Computed values

At the r2SCAN+rVV10 level, trigonal BiSCl (bismuth thiochloride) in P-3m1, trigonal shows a volume of 28.0 Å³/atom. In the lab, BiSCl (Pnma) shows a volume of 25.79 Å³/atom (diffraction).
At the r2SCAN level, hexagonal GaScRa2O5 in P63/mmc, hexagonal shows a volume of 16.9 Å³/atom.
At the r2SCAN level, Cs2PbBr4 in I4/mmm shows a volume of 45.4 Å³/atom.
At the r2SCAN level, WC-type ZrSe in P-6m2 shows a volume of 20.1 Å³/atom.